Calculated properties

r2SCAN-L run on BaTeSeS (Pmm2) (remark: doubtful: it includes the strain energy of another functional's geometry) finished: formation energy referenced to the P4mm phases of BaTeSe2 and BaTeS2 = 13.54 meV/atom
r2SCAN run on TaIr2Cu (I4/mmm), neutral Ta_Cu defect, 32 atoms per supercell finished: average outward breathing displacement of the defect's nearest neighbours = 0.032 Å, maximum displacement of a host atom from its unrelaxed position = 0.162 Å
HSE06 run on half-Heusler MgNiSb, In_Mg defect, on 1 of 8 sublattice sites finished: DOS near EF (about ±0.4 eV) = 0.343 states/eV per atom
r2SCAN run on Y2Rh3Cu (R-3m) finished: cell length a = 5.404 Å, lattice constant c = 12.24 Å
HSE06 run on monoclinic FeAsO4 (P2_1/c) (remark: not the ground state) finished: V/N = 12.7 Å³/atom [experiment: volume = 12.36 Å³/atom (diffraction)]
r2SCAN run on TiW5PtAl (Pmm2) finished: compression modulus = 264 GPa
r2SCAN run on LaMoO4 (I4_1/amd) finished: largest on-site spin moment = 0.507 μB
MGGAC run on Ca4PBr5 (C2/m) finished: electron band mass = 0.59 mₑ
SevenNet-0 (machine-learned potential) run on Sr2Nb2O7 (C2/m), (110) surface, 5.6 Å film finished: E_surf = 0.53 J/m2
r2SCAN run on FeSi2 (P4/mmm), Sc_Fe defect, with 25% scandium finished: DOS near EF (about ±0.4 eV) = 0.297 states/eV per atom, spin polarization near the Fermi level = 60.55 %, total spin moment per cell = 4.986 μB, largest on-site spin moment = 1.690 μB
vdW-DF run on T′-La2CuO4 (I4/mmm) (remark: doubtful: the average over energy may be far from the value at the Fermi level itself, and can even change the other way) finished: DOS near EF (about ±0.4 eV) = 0.268 states/eV per atom
r2SCAN run on Ca3SiO5 (P6_3mc), Ge_Si defect, on 1 of 4 sublattice sites finished: cell length a = 7.229 Å, lattice constant c = 5.482 Å, avg. dopant–NN distance (4 neighbors) = 1.751 Å, relative change in volume per atom = 1.312 %
r2SCAN run on Ta5B2Si (Fmmm), Sn_Si defect, on 1 of 4 sublattice sites finished: substitutional energy = 2.63 eV
PBEsol run on Dy2IrRu3Si4 (C222) finished: average distance from Ir to its 4 nearest neighbors = 2.382 Å
HSE06 run on Pb2ZrTiO6 (R3m), In_Pb defect (site 2 of 2), on 1 of 8 sublattice sites finished: calculated energy gap between occupied and unoccupied states = 1.262 eV, total spin moment per cell = 1 μB, largest on-site spin moment = 0.253 μB
PET-MAD-S 1.6 (machine-learned potential) run on Fr2LiYAt6 (I4/mmm), Br substituting for At, 1 in 18 (remark: doubtful) finished: substitutional energy = -0.96 eV